Computed values

Ni3Co3Mg2C2 [P-4m2, tetragonal] by PET-OMat-S (machine-learned potential) => enthalpy of formation -0.12 eV/atom
BiSbSe2 [P3m1, trigonal] by r2SCAN+D3(BJ) (remark: doubtful: it includes the strain energy of another functional's geometry) => enthalpy of formation -0.32 eV/atom
AgZr5Sb3 [P63/mcm, hexagonal], +1.6% uniaxial strain along [11-20] by DFT (PBE) => electronic DOS in a window of about ±0.4 eV centered on the Fermi energy 0.666 states/eV per atom, total energy per atom referenced to zero strain 2.821 meV per atom, uniaxial normal stress (compression negative) 2.609 GPa
elemental silicon [I-43m, cubic] by DFT-LDA => average volume per atom 21.9 Å^3/atom; vs experiment: Si (Fd-3m): volume = 20.02 Å³/atom (298 K, diffraction)
SnZrBa2O6 [P4/mmm, tetragonal], P4/mmm order with 33% unlike pairs by DFT (PBE) => density 6.510 g/cm³, avg. NN distance r_NN 2.263 Å
Zn3SSeTe [P3m1, trigonal], +1.5% biaxial strain in the (11-20) plane by HSE06@PBE => calculated E_g^dir 0.897 eV
AlGaIn6N8 [P3m1, trigonal], -3% uniaxial strain along [0001] by DFT (PBEsol) => calculated E_g^dir 0.418 eV
CuNi2Ti [Fm-3m, cubic] by PET-OMat-S (machine-learned potential) => softest optical mode frequency at q = 0 (negative if unstable) 154.3 cm-1